crystal  space group  case  theory  remark  result  observed
Pd2Pb  P63/mmc, No. 194  -  SCAN+rVV10  -  mean density of states in a window of roughly ±0.2 eV centred on E_F 0.464 states/eV per atom  -
C10H10Cl2CdN6O2  P-1, No. 2  +2.4% biaxial strain parallel to (001)  r2SCAN+D3(BJ)  doubtful  directional harmonic mean hole mass ⟨1/m_h*⟩⁻¹ 2.799 m_0  -
beta-GaSe  P63/mmc, No. 194  uniaxial strain ε = -1% along [0001]  HSE06+D3  -  calculated bandgap energy 1.87 eV  unstrained GaSe (hexagonal, P63/mmc): band gap 2.04 eV
In2Ga3Sb5  Cm, No. 8  -  GGA-PBEsol  -  calculated bandgap energy 0.00 eV  Ga0.6In0.4Sb (alloy, F-43m): band gap 0.4 eV (polycrystal, 300 K, electrical and optical)
MnCo3  P63/mmc  -1% biaxial strain in the (0001) plane  r²SCAN  doubtful  mean atomic volume 11.4 Å³ per atom  -
Au4Zn2Al  I4/mmm  -  GGA-PBEsol  -  mean density of states in a window of roughly ±0.2 eV centred on E_F 0.291 states/eV per atom  -
RbAgC2  P42/mmc, No. 131  -  r2SCAN+rVV10  doubtful: it relaxed to a cell whose proportions differ from the given one's by over 8%  mean atomic volume 25.7 Å³ per atom  -
HfV2N  P4/nmm, No. 129  -  AM05  -  mean atomic volume 12.4 Å³ per atom  -
BaSrAl2F10  C2, No. 5  -  GGA-PBEsol  -  heat of formation -3.67 eV atom⁻¹  -
Ti2MoCo  Fm-3m, No. 225  -  PET-OMat-S (machine-learned potential)  -  mean atomic volume 14.3 Å³ per atom  -
hexagonal-diamond Ge  P63/mmc, No. 194  -  GFN1-xTB (tight binding)  without LO-TO splitting  top zone-centre optical mode 232 cm⁻¹  highest zone-centre phonon 299 cm⁻¹ (4-layer polytype, powder, Raman)
Mo5Cr  C2/m, No. 12  -  SCAN  doubtful: it includes the strain energy of another functional's geometry  heat of formation 0.05 eV atom⁻¹  -
Hf4SnS5Se5  P3m1, No. 156  -  HSE06+D3  -  calculated min. direct gap 1.896 eV  -
GeSi2C2Sn  I-4m2, No. 119  -  HSE  -  mean density of states in a window of roughly ±0.2 eV centred on E_F 0.032 states/eV per atom  -
SrAu4Sb2  R-3m, No. 166  -  PET-MAD-S 1.6 (machine-learned potential)  without LO-TO splitting  top zone-centre optical mode 139 cm⁻¹  -
NiSbSe4  C2/m, No. 12  P = 2 GPa  rVV10  -  mean density of states in a window of roughly ±0.2 eV centred on E_F 0.591 states/eV per atom  -
ZrPt3Ge2Si2  Pm  -  mBEEF  -  mean density of states in a window of roughly ±0.2 eV centred on E_F 0.383 states/eV per atom  -
Mg8S3Se4Te  P4/mmm, No. 123  -  PET-OMat-S (machine-learned potential)  -  lowest zone-center optical phonon frequency (negative if imaginary) 43.36 cm⁻¹  -
CaMnO2  P4/mmm, No. 123  spin spiral with a rotation angle of 90°  HSE  -  calculated bandgap energy 0.00 eV  -
C3H12AlN  R3m  -  LDA  doubtful  directional harmonic mean hole mass ⟨1/m_h*⟩⁻¹ 3.131 m_0  -
CsLi3S2  P-4m2, No. 115  -  SevenNet-0 (machine-learned potential)  -  mean atomic volume 24.3 Å³ per atom  -
Ag2CdSiSe3Te  Cm, No. 8  P = 0.5 GPa  r²SCAN  -  θ_D from elastic constants 178.9 K  -
C6H9N3Te2  P21, No. 4  -  r2SCAN+D3(BJ)  -  average electron effective mass 0.86 m_0  -
Bi2PbO5  Cmc21, No. 36  -  GGA-PBEsol  -  photon energy at which the absorption coefficient reaches 10 μm⁻¹ 1.957 eV; optical reflectance for 589 nm light 27.65 %; RI at 589 nm 3.058; optical extinction coefficient at a wavelength of 589 nm 0.662; RI at 193 nm 2.273; optical extinction coefficient at a wavelength of 193 nm 1.881  -